Simulation summary

When Co7Ga3 [C2/m] is calculated with DFT (PBEsol), the bulk modulus is 206 GPa.

We ran DFT (r2SCAN) on MgZnSi [P63/mmc] and found that its density is 3.658 g/cm³, its mean distance to the nearest neighbour is 2.568 Å, its lattice constant a is 4.075 Å, its lattice constant c is 7.435 Å and its mean distance from the Si site to its 3 nearest neighbours is 2.353 Å.

We ran DFT (PBEsol) on Ti2Te [P63/mmc] and found that its elastic constant C33 is 226.1 GPa, its elastic constant C44 is 78.05 GPa, its Poisson's ratio (Hill average) is 0.252, its longitudinal speed of sound in a polycrystal is 5.409 km/s, its transverse speed of sound in a polycrystal is 3.114 km/s and its elastic Debye temperature is 383.1 K.

We ran mBEEF on RuIr$_{5}$Ta$_{2}$Ge$_{4}$ [I4/mmm, #139] (biaxially strained by +2.4% in the (001) plane) and found that its density of states within about 0.4 eV of the Fermi level is 0.599 states/eV per atom.

We ran DFT (LDA) on BiMgLi [Cmcm, #63] and found that its density of states within about 0.2 eV of the Fermi level is 0.433 states/eV per atom.

When Hg$_{3}$SSe$_{2}$ [P3m1, #156] (uniaxial [0001] strain of -1%) is calculated with Stillinger-Weber (force field), the volume is 27.0 Å³ per atom.

We ran DFT (r2SCAN) on C7H6N2 [P21] (at 2 GPa) and found that its mean electron effective mass is 2.69 electron masses.

When LaYO3 [P3m1] is calculated with DFT (LDA), the theoretical band gap is 4.00 eV.

We ran WC on Au$_{2}$Nb [P6/mmm, #191] and found that its density of states within about 0.2 eV of the Fermi level is 0.326 states/eV per atom and its mean Fermi velocity is 5.888 10⁵ m/s.

When Pd$_{4}$Y$_{3}$As$_{4}$ [Immm, #71] is calculated with PET-OMat-S (machine-learned potential), the lowest optical phonon at the zone centre (negative if imaginary) is -55.26 cm⁻¹.

We ran DFT (r2SCAN) on KSbSe$_{2}$ [P4/mbm, #127] and found that its density is 4.486 g/cm³, its mean distance to the nearest neighbour is 2.925 Å, its lattice constant a is 7.870 Å, its lattice constant c is 3.811 Å and its mean distance from the Sb site to its 4 nearest neighbours is 2.744 Å.

We ran rev-vdW-DF2 on CF$_{4}$ phase II and found that its volume is 12.5 Å³ per atom. Measurements on it find a volume of 13.28 Å³/atom (diffraction).